Computed values

With DFT-LDA, we obtain for SnGaCu [F-43m] a DOS within ~0.2 eV of E_F of 0.344 states/eV per atom, a Fermi-surface average of v_F of 11.70 10⁵ m/s, a G_VRH of 24.46 GPa, a modulus of elasticity (Hill average) of 67.25 GPa, an elastic constant C11 of 123.7 GPa and an elastic constant C12 of 72.04 GPa.
Calculations on VHf₃N₄ [P-6m2] with r²SCAN yield a heat of formation of -1.6 eV per atom.
Calculations on MgHfAu2 [Fm-3m] (on the lattice of MgHfPd2) with HSE yield a DOS within ~0.2 eV of E_F of 0.370 states/eV per atom and a Fermi-surface average of v_F of 8.046 10⁵ m/s.
Calculations on Co₄Zr₃Ge₄ [Immm] with r²SCAN yield an a-axis lattice constant of 3.829 Å, a cell parameter along the b axis of 6.587 Å, a unit-cell edge length c of 12.89 Å, a density of 8.173 g cm⁻³, a mean NN distance of 2.483 Å and a min. Ge–1NN distance of 2.375 Å.
With GGA-PBEsol, we obtain for BeCdSe2 [I-42d] an average volume per atom of 22 Å³ per atom.
With r²SCAN, we obtain for NbVC₂ [I4₁/amd] (on the lattice of TaNbC2) a DOS within ~0.2 eV of E_F of 0.582 states/eV per atom.
With EAM (force field), we obtain for Co₃Ta [Pmmn] an average volume per atom of 12 Å³ per atom. In the lab, Co3Ta (Pm-3m) shows a volume of 12.36 Å³/atom (diffraction).
With optB86b-vdW, we obtain for Nb₃Sb [Pm-3n] an average volume per atom of 18 Å³ per atom. In experiments on it, the volume is 18.24 Å³/atom (diffraction).
With HSE, we obtain for SnLi₂BeS₄ [I-4] a calculated energy band gap of 3.7 eV.
With GGA-PBEsol, we obtain for B2 RuV an a-axis lattice constant of 2.971 Å, a density of 9.629 g cm⁻³, a mean NN distance of 2.573 Å and a mean V–neighbor distance (8 nearest neighbors) of 2.573 Å. Measurements on it find a = 2.99 Å (diffraction).
With LAK, we obtain for Al₂Pd [Fm-3m] (+1.2% biaxial strain in the (001) plane) an average volume per atom of 18 Å³ per atom.
With GGA-PBEsol, we obtain for GaAl2B2P5 [Imm2] an average volume per atom of 16 Å³ per atom.
With TASK, we obtain for HfZr4S3Se7 [P3m1] an effective mass of electrons of 0.64 mₑ.
With GGA-PBEsol, we obtain for Au₄Pd₂La [I4/mmm] (on the lattice of SrPd2Au4) a DOS within ~0.2 eV of E_F of 0.391 states/eV per atom.
Calculations on Al₂Ga₂Ba₂Se₅S₃ [P1] with r²SCAN yield a density of 4.052 g cm⁻³, a mean NN distance of 2.469 Å, an a-axis lattice constant of 6.120 Å, a cell parameter along the b axis of 8.008 Å, a unit-cell edge length c of 8.019 Å and a mean S–neighbor distance (2 nearest neighbors) of 2.283 Å.
With HSE, we obtain for Li2V2SeS5 [P1] a calculated energy band gap of 1.7 eV.
Calculations on Sn₃TiSSe₇ [P3m1] with HSE06+D3(BJ) yield an average volume per atom of 23 Å³ per atom.
With PET-MAD-S 1.6+D3(BJ) (machine-learned potential), we obtain for Hg₃Cd₂Se₅ [R3m] a heat of formation of -0.4 eV per atom.
Calculations on tetragonal lead titanate (+3% biaxial strain in the (100) plane, other dimensions held) with HISS yield a calculated energy band gap of 3.8 eV.
With PET-MAD-S 1.6+D3(BJ) (machine-learned potential), we obtain for Cs₂TeN₂ [R-3m] an elastic constant C44 of 6.34 GPa, a Hill-averaged Poisson ratio of 0.246, a polycrystalline P-wave velocity of 2.410 km/s, a polycrystalline transverse sound velocity of 1.398 km/s and a θ_D from the mean sound velocity of 140.6 K.
Calculations on VTlK₂Se₄ [I-42m] (-1% uniaxial strain along [001]) with GGA-PBEsol (remark: without LO-TO splitting) yield a highest phonon wavenumber at q = 0 (without LO–TO splitting) of 374 cm-1.
With GGA-PBEsol, we obtain for alpha-Al₄SiC₄ (-0.75% biaxial strain in the (0001) plane) an E_strained − E_unstrained of 1.882 meV atom⁻¹ and an average in-plane stress (tensile positive) of -3.639 GPa.
Calculations on chromium diboride [P6₃/mmc] with HSE yield an average volume per atom of 8 Å³ per atom. Measurements on CrB2 (P6/mmm) find a volume of 7.82 Å³/atom (diffraction).
With HISS, we obtain for Pd₂CoCuAs₂ [P-4m2] (remark: doubtful: the cell isn't fully relaxed) a DOS within ~0.2 eV of E_F of 0.384 states/eV per atom, a spin polarization near the Fermi level of -1.70 % and a maximum atom-resolved spin moment of 1.937 Bohr magnetons.
With HSE, we obtain for La₄Se₃S₃ [Pmc2₁] a mean Se–neighbor distance (5 nearest neighbors) of 3.070 Å.
With HSE, we obtain for CrVB₂ [Amm2] (at 5 GPa) (remark: without LO-TO splitting) a highest phonon wavenumber at q = 0 (without LO–TO splitting) of 818 cm-1.
Calculations on silica [I-42d] (+3% uniaxial strain along [110], other dimensions held) with DFT-LDA yield an average high-frequency dielectric constant of 2.204 and a mean long-wavelength refractive index of 1.485. Measurements on unstrained SiO2 (amorphous) find an electronic permittivity of 2.1. Measurements on unstrained SiO2 (quartz, P3121) find a refractive index of 1.553 (at 589.3 nm, 293 K).
With PET-OMat-S (machine-learned potential), we obtain for NiCoHfSi₂ [I-4m2] (remark: without LO-TO splitting) a highest phonon wavenumber at q = 0 (without LO–TO splitting) of 508 cm-1.
Calculations on B82-Zr2Al [P63/mmc] with rev-vdW-DF2 yield a DOS within ~0.2 eV of E_F of 0.935 states/eV per atom.
With PET-MAD-S 1.6 (machine-learned potential), we obtain for Ga₂InPSb₂ [Cm] a G_VRH of 29.90 GPa, a modulus of elasticity (Hill average) of 75.25 GPa, a Hill-averaged Poisson ratio of 0.259, a hardness (Vickers, empirical estimate) of 4.514 GPa, a polycrystalline P-wave velocity of 4.155 km/s and a polycrystalline transverse sound velocity of 2.371 km/s.
Calculations on AuIn₃Sb₄ [I-42m] with MACE-MPA-0 (machine-learned potential) yield an elastic constant C44 of 23.09 GPa, a Hill-averaged Poisson ratio of 0.340, a polycrystalline P-wave velocity of 3.132 km/s, a polycrystalline transverse sound velocity of 1.540 km/s and a θ_D from the mean sound velocity of 158.2 K.
With GGA-PBEsol, we obtain for IrCa₂ [Fm-3m] a B_0 of 52 GPa.